{"formula": "cubic perovskite PbCsBr3", "case": "under 2 GPa pressure", "xc": "revPBE", "calculated band gap [eV]": 1.6}
{"formula": "copper scandium tungsten oxide (CuScW2O8)", "sg": "P2, monoclinic", "xc": "PBEsol", "calculated band gap [eV]": 0.9}
{"formula": "ordered InSe0.5S0.5", "sg": "P-6m2, hexagonal", "case": "+2% (0001) biaxial strain", "xc": "PBE0@PBE", "calculated band gap [eV]": 1.5}
{"formula": "wurtzite CdTe", "sg": "P63mc", "xc": "r2SCAN", "calculated band gap [eV]": 1.2, "measured": "CdTe (wurtzite, P63mc): band gap 1.53 eV (nanostructure, micro-photoluminescence)"}
{"formula": "tungsten chromium boride (WCrB8)", "sg": "C2/m, monoclinic", "xc": "r2SCAN", "calculated band gap [eV]": 0.0}
{"formula": "fluorite-type SrCl2", "sg": "Fm-3m, cubic", "xc": "PBE0@PBE", "calculated band gap [eV]": 7.5, "measured": "band gap 7.5 eV"}
{"formula": "rubidium zirconium platinum bromide (Rb4ZrPtBr12)", "sg": "P-3m1, trigonal", "xc": "HSE06", "calculated band gap [eV]": 2.5}
{"formula": "Hf2Si2SO7", "sg": "Cm, monoclinic", "case": "under +1.8% shear between [100] and [010]", "xc": "PBEsol", "calculated band gap [eV]": 3.3}
{"formula": "InAlGa2As2P2", "sg": "Pm", "xc": "HSE06", "calculated band gap [eV]": 1.8}
{"formula": "Sr3SiSe", "sg": "P3m1, trigonal", "case": "under 2 GPa pressure", "xc": "PBE+D3(BJ)", "calculated band gap [eV]": 0.5}
{"formula": "iron oxide (Fe2O3)", "sg": "R-3c, rhombohedral", "xc": "revPBE", "calculated band gap [eV]": 0.0, "measured": "band gap 2.2 eV (hematite, direct)"}
{"formula": "rhombohedral MoSe2", "xc": "HSE06", "calculated band gap [eV]": 1.3, "measured": "MoSe2 (3-layer polytype, R3m): optical gap 1.51 eV (nanostructure, 2 layers, photoluminescence)"}
{"formula": "anatase TiO2", "sg": "I41/amd, tetragonal", "xc": "PBEsol0", "calculated band gap [eV]": 4.3, "measured": "band gap 3.2 eV (anatase, bulk value)"}
{"formula": "Zr3Hf2S10", "sg": "I4/mmm", "case": "at 1.5 GPa", "xc": "PBE", "calculated band gap [eV]": 0.0}
{"formula": "Zn4GeSiO8", "sg": "I-4, tetragonal", "case": "-1% strain applied along the [110] axis", "xc": "HSE03", "calculated band gap [eV]": 3.8}
{"formula": "ordered MoS0.5Se1.5", "sg": "Imm2, orthorhombic", "xc": "r2SCAN", "calculated band gap [eV]": 0.8}